Co₂NiSi₆ (space group I4/mmm), -1% axial strain in the [100] direction by MACE-MPA-0 (machine-learned potential) (remark: without LO-TO splitting) → highest-frequency Γ mode without LO–TO splitting 367 1/cm
rock-salt ScN (space group Fm-3m), +3% biaxial strain in the (001) plane by PBEsol (remark: without LO-TO splitting) → highest-frequency Γ mode without LO–TO splitting 357 1/cm; vs observed: ScN (Fm-3m): highest zone-centre phonon 340.7 cm⁻¹ (film, spectroscopic ellipsometry)
Ag₄FeNi₃O₈ (space group C2/m) by PBE+U → magnetization M 0.20 Bohr magnetons per atom
SrGa₂ (space group P6/mmm), +1.6% axial strain in the [11̄00] direction by PBEsol → average DOS within approximately ±0.2 eV of the Fermi level 0.464 states/eV per atom, average vF 5.333 10⁵ m/s, E_strained − E_unstrained 2.061 meV atom⁻¹, uniaxial stress (+ tensile, − compressive) 1.685 GPa
SnGeO₄ (space group Cmmm), (001) plane strained biaxially by +0.5% by PET-MAD-S 1.6 (machine-learned potential) (remark: without LO-TO splitting) → highest-frequency Γ mode without LO–TO splitting 793 1/cm
MoSSe (space group P3̄m1), (0001) plane strained biaxially by -4.5% by GFN1-xTB (tight binding) (remark: doubtful: it relaxed to a cell whose proportions differ from the given one's by over 8%) → lowest ω_opt(Γ) (< 0 if imaginary) 22.08 1/cm
tetragonal BaTiO₃ (space group P4mm), (100) plane strained biaxially by +1.5% by rigid-ion Morse (force field) (remark: doubtful) → mean atomic volume 13.0 Å^3/atom; vs observed: unstrained BaTiO3 (P4mm): volume 12.85 Å³/atom (diffraction)
InGaPAs (space group Cm) by PBEsol → ΔHf -0.24 eV/atom
HfZrTiN₃ (space group P3m1), [0001] axis strained by +2%, remaining dimensions unchanged by PBEsol → average nearest-neighbor distance 2.205 Å, shortest Zr–neighbor distance in the first coordination shell 2.265 Å, maximum distance from Zr to its first-shell neighbors 2.299 Å
SiSn (space group P6₃mc), (0001) plane strained biaxially by +0.5% by TPSS → lowest ω_opt(Γ) (< 0 if imaginary) 43.74 1/cm
ScInGa₂O₆ (space group R3) by MACE-MPA-0+D3(BJ) (machine-learned potential) → G_VRH 73.95 GPa, Young's modulus (Voigt–Reuss–Hill average) 193.6 GPa, C11 307.5 GPa, C12 152.3 GPa, C13 101.5 GPa, C33 228.1 GPa
ZrSnSe₄ (space group Cmmm), 1.5 GPa by rev-vdW-DF2 → mean atomic volume 27.2 Å^3/atom
TiMoSTe₃ (space group P3m1), -1.5% axial strain in the [0001] direction by rev-vdW-DF2 → a-axis length 3.550 Å, lattice parameter c 13.30 Å, theoretical density 6.392 g/cm^3, average nearest-neighbor distance 2.645 Å, shortest S–neighbor distance in the first coordination shell 2.420 Å, maximum distance from S to its first-shell neighbors 2.420 Å
Ga₂SeS (space group P6̄m2), (0001) plane strained biaxially by -1% by PBE+D3(BJ) → a-axis length 3.645 Å, lattice parameter c 15.70 Å, theoretical density 4.604 g/cm^3, average nearest-neighbor distance 2.398 Å, shortest S–neighbor distance in the first coordination shell 2.358 Å, maximum distance from S to its first-shell neighbors 2.358 Å
GaAlNAs (space group P3m1), +1.6% (0001) biaxial strain, out-of-plane dimension fixed by PBE → average DOS within approximately ±0.2 eV of the Fermi level 0.102 states/eV per atom
TiLi₂Al (space group Fm3̄m) by PBEsol → C44 76.65 GPa, ħω_p (directional average) 3.470 eV, product of resistivity and electron mean free path, averaged over directions 14.46 10⁻¹⁶ Ω m², VRH Poisson's ratio 0.185, polycrystalline longitudinal sound velocity 7.073 km s⁻¹, polycrystalline shear wave velocity 4.396 km s⁻¹